First-principles data

GW (G0W0 from PBE) gives GeO3Ti (P4mm) a calculated band gap Eg of 3.0 eV.
GFN1-xTB (tight binding) gives C2Ge5Si (P3m1) a near-Fermi-level density of states (DOS, window half-width ≈ 0.4 eV) of 0.397 states/eV per atom.
PBE predicts that Pb3S2Se3Sn2 (R3m) (biaxially strained by +1.5% in the (001) plane) has a strain energy Es of 1.091 meV atom⁻¹ and a mean in-plane stress σ∥ (positive = tensile) of 0.547 GPa.
rSCAN gives CN2Zr3 (C2/m) (C2/m site ordering, fraction of unlike pairs = 56%) a near-Fermi-level density of states (DOS, window half-width ≈ 0.4 eV) of 0.267 states/eV per atom.
PBE gives ClNi2P (P-4m2) (biaxially strained by +2% in the (001) plane) (remark: without LO-TO splitting) an ω_max(Γ) of 466 cm⁻¹.
PBE+D3(BJ) gives S3TeW2 (Pmc21) (under uniaxial strain of -3.6% in the [100] direction, other dimensions fixed) (remark: without LO-TO splitting) an ω_max(Γ) of 420 cm⁻¹.
PET-OMat-S (machine-learned potential) gives Ni3Sn (Fm-3m) (remark: without LO-TO splitting) an ω_max(Γ) of 230 cm⁻¹.
PBEsol predicts that Al2Co3Rh3 (P-6m2) has a mean atomic volume of 13 A^3/atom.
SevenNet-0 (machine-learned potential) gives AlAs2Ga2P (Pm) (+2% (001) biaxial strain, out-of-plane dimension fixed) a strain energy Es of 8.616 meV atom⁻¹ and a mean in-plane stress σ∥ (positive = tensile) of 2.908 GPa.
LDA predicts that zinc-blende gallium(III) phosphide has a mean atomic volume of 20 A^3/atom. When it is measured, the volume is 20.24 Å³/atom (diffraction).
revPBE+D3(BJ) gives Hg2SSe (P-4m2) a mean atomic volume of 27 A^3/atom.
PET-OMAD-S+D3(BJ) (machine-learned potential) predicts that Sb2SSeTe (R3m) has an elastic stiffness constant C44 of 40.94 GPa.
PBEsol predicts that AuAg2In (P-6m2) has a bulk resistivity × MFP, basal plane of 10.79 10⁻¹⁶ Ω m², a ρλ product along [001] of 12.13 10⁻¹⁶ Ω m², a polycrystalline Poisson's ratio ν (Hill average) of 0.389, an isotropic aggregate VP of 3.391 km s⁻¹, a transverse sound velocity vt of the polycrystalline aggregate of 1.445 km s⁻¹ and an elastic-constant Debye temperature TD of 185.1 K.
r²SCAN predicts that Br6CsRbSn2 (P4/mmm) (biaxially strained by +1% in the (100) plane) has a mean atomic volume of 40 A^3/atom.
PET-MAD-S 1.6 (machine-learned potential) gives N6SnTi5 (C2/m) a bulk modulus B0 of 255 GPa.
PBE predicts that Cd3O4Zn (P-43m) (+1% (001) biaxial strain, out-of-plane dimension fixed) has a mean NN distance of 2.103 Å, a minimum first-shell coordination distance d_min of O of 2.026 Å and a longest O–neighbour distance in the first coordination sphere of 2.232 Å.
PBE predicts that an atomically thin sheet of Ga2SeTe (both in-plane lattice constants changed by -0.5%) (remark: without LO-TO splitting) has an ω_max(Γ) of 286 cm⁻¹.
LDA gives S4Se2Sn3 (Cm) (biaxially strained by -1.5% in the (001) plane) (remark: doubtful) an electron effective mass of 0.32 m₀.
PET-OMat-S (machine-learned potential) gives Fe2O3 (iron sesquioxide) (R-3c) (+1.6% (0001) biaxial strain, out-of-plane dimension fixed) a strain energy Es of 7.649 meV atom⁻¹ and a mean in-plane stress σ∥ (positive = tensile) of 7.023 GPa.
CHGNet 0.3.0 (machine-learned potential) predicts that alpha-germanium (remark: without LO-TO splitting) has an ω_max(Γ) of 157 cm⁻¹. Experiment gives it a highest zone-centre phonon of 300.7 cm⁻¹ (diamond, single crystal, 298 K, Raman scattering).
PBE+D3(BJ) gives AsScSe2Te2 (P-6m2) a calculated band gap Eg of 0.0 eV.
PBE gives rutile HfO2 (P42/mnm) (-1.5% biaxial strain in the (001) plane) a strain energy Es of 6.725 meV atom⁻¹ and a mean in-plane stress σ∥ (positive = tensile) of -5.549 GPa.
PBE gives LiPSe2 (C2/m) (remark: without LO-TO splitting) an ω_max(Γ) of 384 cm⁻¹.
SevenNet-l3i5 (machine-learned potential) gives GdGaO3 (gadolinium orthogallate) (R3c) an E_form of -2.6 eV per atom.